First-principles data

- NbAs in I41md: PET-OMAD-S (machine-learned potential) volume 17.2 Å³/atom; vs measured: volume = 17.39 Å³/atom (diffraction)
- ordered NbGa0.75Al0.25 in Pmmm: DFT (PBEsol) volume 16.1 Å³/atom